At the HSE level, cubic Cs₃TeO₄F (P4̄3m, #215) shows a calculated Eg of 5.11 eV. According to vdW-DF3-opt1, IrRhCu2 (P4mm) has a density of states within about 0.2 eV of the Fermi energy of 0.880 states/eV per atom and an avg. Fermi velocity vF of 3.085 10⁵ m/s. According to DFT-LDA, monoclinic AlSiTe₃ (C2/m, #12) has a volume of 28.1 Å³/atom. According to r2SCAN+rVV10, monoclinic Au₃Ag₂ (C2/m, #12) (biaxially strained by +2.4% in the (001) plane) (remark: doubtful) has an energy difference ΔE with respect to the unstrained lattice of 6.397 meV atom⁻¹. According to HSE, Ba3Ti2S6 (I4/mmm) (-1% biaxial strain in the (001) plane) has a calculated Eg of 0.00 eV. At the BEEF-vdW level, cubic SrCaAuAs (F4̄3m, #216) shows a bulk modulus K of 42 GPa. According to PBEsol+DMFT, monoclinic Cu₂NiSiO₄ (P2/m, #10) has a largest lasting magnetic moment of any d shell in the paramagnetic regime of 1.865 μB and a largest instantaneous d-shell magnetic moment of 1.903 μB. At the r²SCAN level, tetragonal Cs₂SeCl₄Br₂ (I4/mmm, #139) shows a lowest zone-centre optic mode frequency (negative when imaginary) of 41.26 cm-1, a ⟨ε∞⟩ of 3.467, a n∞ (orientational average) of 1.862 and an extraordinary minus ordinary refractive index of 0.104. At the DFT-LDA level, TiPt2In (P4/mmm) (remark: doubtful: it relaxed to a cell whose proportions differ from the given one's by over 8%) shows a density of states within about 0.2 eV of the Fermi energy of 0.522 states/eV per atom and an avg. Fermi velocity vF of 3.804 10⁵ m/s. At the r2SCANh+SOC level, ZnSnO3 (C2/m) shows a calculated minimum direct energy gap of 3.083 eV. Measurements on ZnSnO3 (R-3) find an optical gap of 3.7 eV (at an unstated temperature, by optical absorption). At the rev-vdW-DF2 level, hexagonal ScTiB₄ (P6/mmm, #191) shows a volume of 9.2 Å³/atom. According to SG4, rhombohedral KGeAs (R3m, #160) has an elastic stiffness constant C13 of 15.22 GPa, an elastic stiffness constant C33 of 61.57 GPa, an elastic stiffness constant C44 of 19.93 GPa, a ν (Hill average) of 0.228, a polycrystalline P-wave velocity of 4.123 km s⁻¹ and an aggregate shear-wave velocity VS of 2.449 km s⁻¹.